{"compound": "HfCuGe2", "space_group": "P4/nmm, #129", "method": "MS-B86bl", "computed band gap [eV]": 0.00, "observed": "band gap = 0 eV (a metal, no gap)"}
{"compound": "NaLiMnS2", "space_group": "P1, #1", "system": "V(Li)[0], 30-atom cell", "method": "PBEsol+DMFT", "largest lasting moment of a d shell in the paramagnet [μB]": 4.694, "largest instantaneous moment of a d shell [μB]": 4.729}
{"compound": "rock-salt AlP", "method": "r2SCAN", "remark": "doubtful", "density of states within about 0.4 eV of the Fermi level [states/eV per atom]": 0.302}
{"compound": "Sr2Ag4SnGe3", "space_group": "P-4m2", "system": "neutral Ge-on-Ag antisite (site 3 of 3), 30-atom cell", "method": "HSEsol", "density of states within about 0.4 eV of the Fermi level [states/eV per atom]": 0.336}
{"compound": "scheelite-type CaMoO4", "space_group": "I41/a", "system": "Na substituting for Ca, 1 in 8", "method": "LDA", "remark": "doubtful: the moment doesn't fit the electron count, so bands are partly filled on this k-mesh", "net spin moment of the cell [μB]": 0.533, "largest spin moment on one atom [μB]": 0.031}
{"compound": "MgZrRhAl", "space_group": "F-43m", "system": "Cd substituting for Al, 1 in 8", "method": "r2SCAN", "lattice constant a [Å]": 6.452, "mean distance from the doped site to its 8 nearest neighbours [Å]": 2.842, "change in volume per atom [%]": 1.030}
{"compound": "MgZnIn", "space_group": "P-6m2, #187", "system": "(11-20)-oriented surface, 6.9 Å film", "method": "PBEsol", "work function [eV]": 4.11}
{"compound": "α-PbO2-type GeO2", "method": "r2SCAN", "volume [Å³/atom]": 9.1, "observed": "GeO2 (P42/mnm): volume = 9.21 Å³/atom (diffraction)"}
{"compound": "GaAlS3", "space_group": "Pnma, #62", "method": "HSE06", "computed smallest direct gap [eV]": 3.842}
{"compound": "Ba2SrB2O6", "space_group": "R-3m", "system": "Ga substituting for B, 1 in 8", "method": "HSE06", "computed widest gap near the Fermi level [eV]": 4.908, "computed gap between filled and empty levels [eV]": 4.908}
{"compound": "V5Ni", "space_group": "C2/m", "system": "Ta substituting for V (site 1 of 3), 1 in 20", "method": "TM", "density of states within about 0.4 eV of the Fermi level [states/eV per atom]": 1.224}
{"compound": "SrH4N2", "space_group": "I4_1/amd, #141", "system": "(001)-oriented surface, 13.6 Å film", "method": "optPBE-vdW", "electron affinity [eV]": 2.17}
{"compound": "SrPt3Si2", "space_group": "P6_3/mmc, #194", "system": "Si(Pt)[0] (12-fold site), 36-atom cell, from the pure elements", "method": "MACE-MPA-0 (machine-learned potential)", "formation energy [eV]": 1.32}
{"compound": "CaRu6P4", "space_group": "P-6m2, #187", "system": "Se(P) (9-fold site), 1 in 12", "method": "r2SCAN+rVV10", "substitution energy [eV]": 2.15}
{"compound": "Y2Sb", "space_group": "I4/mmm, #139", "system": "Ge(Sb), 1 in 10", "method": "PBEsol", "density of states within about 0.4 eV of the Fermi level [states/eV per atom]": 1.037}
{"compound": "HfZr3Al2", "space_group": "P-3m1, #164", "method": "PBEsol", "formation energy [eV/atom]": -0.35}